Simulation summary

tetragonal ordered Ti0.5Zr0.5O2 (I-4m2) by r2SCAN => calculated band gap 2.6 eV; vs measured: Ti0.5Zr0.5O2 (alloy, Pbcn): band gap 3.65 eV (diffuse reflectance at room temperature)
zinc-blende gallium phosphide (F-43m), (110) slab, 11.5 Å thick film by HSE06@PBE => calculated band gap 1.8 eV; vs measured: bulk GaP (F-43m): band gap 2.2 eV (surface-barrier photoresponse)
Zn3CdSe4 (I-42m) by HSE06 => calculated band gap 2.1 eV; vs measured: Zn3CdSe4 (alloy, F-43m): band gap 2.46 eV (film, 15 K, photoluminescence)
monoclinic GeSi2N4 (P2_1/m) by PBEsol+D3 => calculated band gap 3.6 eV
Zn4Sn4SbP7 (P1) by PBEsol => calculated band gap 0.3 eV
trigonal TiVMo6N8 (P-3m1) by r2SCAN => calculated band gap 0.0 eV
orthorhombic K2AuP (Cmcm) by HSE06 => calculated band gap 1.5 eV
orthorhombic CrNbSe4 (Pmn2_1) by HSE06 => calculated band gap 0.0 eV
beta-silicon carbide by r2SCAN => calculated band gap 1.7 eV; vs measured: band gap 2.39 eV (3C)
trigonal K3AgCr2O8 (P-3m1) by HSEsol => calculated band gap 3.6 eV
NiAl4 (I4/m), (001) surface, 7.7 Å film by revPBE => calculated band gap 0.0 eV
trigonal InGaNAs (P3m1), (11-20) slab, 3.8 Å thick film by PBE => calculated band gap 1.7 eV
monoclinic InGaAlN3 (P2_1), (001) slab, 14.6 Å thick film by HSE06@PBE => calculated band gap 2.9 eV
trigonal ordered CdS0.75Se0.25 (P3m1), (11-20) slab, 10.6 Å thick film by HSE06@PBE => calculated band gap 2.3 eV
rhombohedral Be3CdS2Te2 (R3m) by PBE => calculated band gap 1.4 eV
wurtzite zinc oxide, (10-10) slab, 11.4 Å thick film by PBE0@PBE => calculated band gap 3.2 eV; vs measured: bulk ZnO (P63mc): band gap 3.4 eV
trigonal HfSSe (P3m1), atomically thin sheet, 1-layer by GLLB-SC => calculated band gap 1.6 eV
orthorhombic ordered W0.5Mo0.5Se2 (Pmma) by HSE06@PBE => calculated band gap 1.2 eV; vs measured: W0.5Mo0.5Se2 (monolayer, P63/mmc): optical gap 1.63 eV (monolayer, 12 K, photoluminescence)
S (Pm-3m) by PBE => calculated band gap 0.0 eV; vs measured: S (orthorhombic, Fddd): band gap 2.6 eV
Sn4C3Ge (R3m), (11-20) surface, 7.5 Å film by PBE+D3(BJ) => calculated band gap 0.4 eV
anatase-type SnO2 (I41/amd) by HSE06 => calculated band gap 3.0 eV; vs measured: SnO2 (rutile, P42/mnm): band gap 3.8 eV (powder, UV-vis-NIR diffuse reflectance)
monoclinic TiSnPtSe6 (Cm), atomically thin sheet, 2L by LDA => calculated band gap 0.4 eV
monoclinic arsenic triselenide (C2/m), atomically thin sheet, 1-layer by PBE+D3(BJ) => calculated band gap 0.8 eV; vs measured: bulk As2Se3 (amorphous): optical gap 1.75 eV (approximate)
ferruccite (sodium tetrafluoroborate), (001) slab, 3.5 Å thick film by PBE+D3(BJ) => calculated band gap 7.5 eV